## InLaPt2Al2 in P-3m1
mBEEF results
density of states within about 0.2 eV of the Fermi level: 0.456 states/eV per atom

## TiPdSi in F-43m
DFT (PBEsol) results
bulk modulus: 160 GPa

## tetragonal hafnium germanide Hf2Ge in I4/mcm, ε_biax = -1% in the (001) plane
PET-OMat-S (machine-learned potential) results
volume: 19 Å³/atom

## tetragonal yttrium niobium oxide YNbO4 in I41/amd
HSE06 hybrid DFT results
calculated smallest direct gap: 5.767 eV
energy relative to the I41/a structure: 93.05 meV/atom
experimental value: YNbO4 (C2/c): optical gap 4.4 eV (at an unstated temperature, from Tauc plots of transmittance, on a single crystal)